GGA-PBE gives Si2CGe (space group P3m1, trigonal) (ε_biax = +3% in the (0001) plane) a lattice strain Δd/d0 of the (0001) planes of -0.954 %.
GW (G₀W₀@PBE) gives WSeTe (space group P6_3mc, hexagonal) (+2% strain along the [11-20] axis, no transverse cell relaxation) a calculated direct gap Eg,dir of 1.618 eV.
TPSS predicts that In2CO (space group R-3m, rhombohedral) (remark: doubtful: it includes the strain energy of another functional's geometry) has an enthalpy of formation of 0.0 eV/atom.
GGA-PBE predicts that WRh3 (space group P6_3/mmc, hexagonal) (ε_biax = +1% in the (0001) plane) has a density of electronic states g(E) within roughly 0.2 eV on either side of the Fermi level of 0.764 states/eV per atom, an E(ε) − E(0) of 4.327 meV atom⁻¹ and an average in-plane stress (tensile positive) of 4.846 GPa.
rev-vdW-DF2 gives Ni2PAsSe6 (space group Cm) a cell volume per atom of 21 Å^3/atom.
r²SCAN predicts that Pb3ZrNb2O9 (space group Cmmm) (+2.4% biaxial strain in the (001) plane) (remark: doubtful) has an E(ε) − E(0) of 17.34 meV atom⁻¹.
GGA-PBEsol predicts that BaIn2 (space group P4/nmm) has an enthalpy of formation of -0.5 eV/atom.
GGA-PBEsol gives ordered Ba0.5Sr0.5ZrO3 (space group P4/mmm, tetragonal) (ε_biax = +2% in the (001) plane) a CBM effective mass of 0.50 mₑ.
DFT-LDA predicts that ordered InTe0.5Se0.5 (space group R3m, rhombohedral) has a B0 of 28 GPa.
EAM (force field) predicts that TiWCo4 (space group F-43m) has a VRH shear modulus G of 75.80 GPa, a Hill Young's modulus EH of 201.2 GPa, an elastic stiffness coefficient c11 of 273.2 GPa, an elastic stiffness coefficient c12 of 154.1 GPa and an elastic stiffness coefficient c44 of 89.05 GPa.
GGA-PBE predicts that RbSn2PCl6 (space group P4/mmm) (-1.2% biaxial strain in the (100) plane) has a density of electronic states g(E) within roughly 0.2 eV on either side of the Fermi level of 1.404 states/eV per atom.
GGA-PBE predicts that SbNbTe4 (space group Cmmm) has a density of electronic states g(E) within roughly 0.2 eV on either side of the Fermi level of 0.476 states/eV per atom.
r²SCAN predicts that Co3Ni2Si10 (space group C2/m, monoclinic) (ε_[100] = -1%, uniaxial) has a unit cell dimension a of 12.37 angstrom, a unit-cell parameter b of 3.771 angstrom, a unit-cell parameter c of 9.227 angstrom, a ρ of 5.075 g cm⁻³, a ⟨dNN⟩ of 2.283 angstrom and a smallest first-neighbour distance of cobalt of 2.269 angstrom.
GGA-PBE gives Dy4CoCd (space group F-43m) an enthalpy of formation of -0.3 eV/atom.
GGA-PBE gives LiFeC2O6 (space group R32, rhombohedral) (ε_[0001] = -0.75%, uniaxial) a magnetic moment per atom of 0.5 μB/atom.
PET-OMat-S (machine-learned potential) predicts that WC-type TaN (ε_[0001] = +3.6%, uniaxial) has a lowest q = 0 optical phonon frequency ν_opt (minus sign if imaginary) of 479.9 cm-1.
PW91 gives InGaAlAs3 (space group Fdd2) (remark: doubtful: it includes the strain energy of another functional's geometry) an enthalpy of formation of -0.4 eV/atom.
In experiments on AuGa2 (Fm-3m), the volume is 18.57 Å³/atom (diffraction). PET-MAD-S 1.6 (machine-learned potential) gives fluorite-type AuGa2 a cell volume per atom of 19 Å^3/atom.
r²SCAN gives ordered Ga0.75Al0.25Sb0.5As0.5 (space group Pmm2, orthorhombic) (ε_biax = +1% in the (100) plane) a cell volume per atom of 26 Å^3/atom.
AM05 gives Mn3GaN (space group Pm-3m, cubic) a calculated Eg of 0.0 eV.
Experiment gives CsPbI2Br (P21/m) a volume of 48.16 Å³/atom (295 K, diffraction). PET-MAD-S 1.6 (machine-learned potential) gives CsPbI2Br perovskite (space group P4/mmm, tetragonal) a cell volume per atom of 48 Å^3/atom.
GGA-PBEsol gives Y2GaVO7 (space group Cm, monoclinic) a cell volume per atom of 14 Å^3/atom.
r²SCAN+SOC gives Li7BiO6 (space group R3) a CBM effective mass of 0.78 mₑ.
GGA-PBE predicts that TiHfGe2Si2 (space group C2) has a cell volume per atom of 16 Å^3/atom.
When CaHBr (P4/nmm) is measured, the volume is 19.62 Å³/atom (diffraction). PBE+D3(BJ) gives matlockite-type CaHBr a cell volume per atom of 19 Å^3/atom.
GGA-PBEsol gives KCrAs2O7 (space group C2, monoclinic) a unit cell dimension a of 7.522 angstrom, a unit-cell parameter b of 8.382 angstrom, a unit-cell parameter c of 6.516 angstrom, a ρ of 3.009 g cm⁻³, a ⟨dNN⟩ of 1.818 angstrom and a β (conventional cell) of 108.5 deg.
PBE+D3(BJ) predicts that AlBN2 (space group P-6m2, hexagonal) (at 2 GPa) has a unit cell dimension a of 2.861 angstrom, a unit-cell parameter c of 6.435 angstrom, a ρ of 2.396 g cm⁻³, a ⟨dNN⟩ of 1.652 angstrom, a smallest first-neighbour distance of nitrogen of 1.652 angstrom and a longest N–X distance (X = first-shell neighbor) of 1.652 angstrom.
r²SCAN+rVV10 predicts that PbSiP2 (space group P3m1, trigonal) (at 8 GPa) has a cell volume per atom of 22 Å^3/atom.
HSE predicts that GdGa2AlO6 (space group R3) (on the lattice of InGa2AlO6) has a maximum local spin moment of 6.840 Bohr magnetons.
MACE-MPA-0 (machine-learned potential) predicts that PbMnS3 (space group P63mc) (remark: without LO-TO splitting) has a highest optical phonon frequency at Γ of 312 cm-1.
rVV10 predicts that MoSeTe (space group P6_3mc, hexagonal) has a cell volume per atom of 24 Å^3/atom.
GGA-PBEsol gives ordered GeZr0.5Ti0.5O3 (space group P4/mmm, tetragonal) a CBM effective mass of 0.25 mₑ.